Calculated properties

ordered AlP$_{0.75}$Sb$_{0.25}$ (R3m, rhombohedral), -2% uniaxial strain along [0001] | rev-vdW-DF2 | calculated energy gap: 0.2 eV
Ba2CaIrO6 (Fm-3m) | DFT (PBEsol) | heat of formation: -2.2 eV/atom
ordered SnS$_{0.5}$Se$_{0.5}$, two-dimensional structure, on the lattice of Ge2SSe | LAK | electron band mass: 1.30 m_0
Sr$_2$ZrTiO$_6$ (I4/m, tetragonal) | optB86b-vdW (remark: doubtful: it includes the strain energy of another functional's geometry) | energy per atom referenced to the P4/mmm structure: -35.92 meV/atom
Co (Fm-3m) | r2SCAN meta-GGA | K$_0$: 213 GPa [measured: bulk modulus = 187 GPa (fcc)]
CaMnO$_2$ (C2/m, monoclinic), -1.6% biaxial strain in the (001) plane | DFT (PBE) (remark: doubtful) | hole conductivity effective mass (directional harmonic mean): 1.309 m_0
Re$_3$B (Cmcm, orthorhombic), at 20 GPa | DFT-LDA | DOS near E$_F$ (about ±0.2 eV): 0.534 states/eV per atom
Al$_2$SnO$_5$ (Cmcm, orthorhombic), +1.6% biaxial strain in the (001) plane | rigid-ion Morse (force field) | elastic strain energy: 5.752 meV/atom | avg. in-plane stress (+ = tension): 5.236 GPa
lithium scandate (LiScO$_2$) (P4$_1$2$_1$2, tetragonal) | r2SCAN meta-GGA (remark: doubtful: it includes the strain energy of another functional's geometry) | heat of formation: -3.1 eV/atom
In2GaAlO6 (R3), -1.5% biaxial strain in the (0001) plane | DFT (PBEsol) | calculated energy gap: 2.3 eV
calcium chromate (CaCrO$_4$) (I4$_1$/amd, tetragonal) | LAK (remark: doubtful: it includes the strain energy of another functional's geometry) | heat of formation: -2.5 eV/atom [measured: formation enthalpy = -1379 kJ/mol (tetragonal)]
ordered CdSe$_{0.5}$Te$_{0.5}$ (P3m1, trigonal), -1% biaxial strain in the (11-20) plane | DFT-LDA | V/N: 30 A^3/atom
FePtPdNi (Pmmm) | DFT-LDA | DOS near E$_F$ (about ±0.2 eV): 0.961 states/eV per atom | average v$_F$: 3.039 10⁵ m/s | spin polarization P close to the Fermi level: -56.87 % | maximum site-projected spin moment: 3.110 Bohr magnetons
Cd$_2$AsI (P3m1, trigonal), +4.5% shear strain between [0001] and [1-100] | r2SCAN+rVV10 | elastic strain energy: 0.564 meV/atom | shear stress: 0.099 GPa
Zr$_2$CN (Pmmn, orthorhombic) | DFT (PBEsol) | lattice parameter along the a axis: 3.266 Å | lattice parameter b: 4.605 Å | c-axis length: 6.540 Å | theoretical density: 7.038 g/cm3 | mean NN distance: 2.292 Å
tantala (Ta$_2$O$_5$) (I4/mmm, tetragonal) | DFT (PBE) | calculated direct band gap: 1.597 eV [measured: Ta2O5 (Amm2): band gap = 4.0 eV (powder, diffuse reflectance)]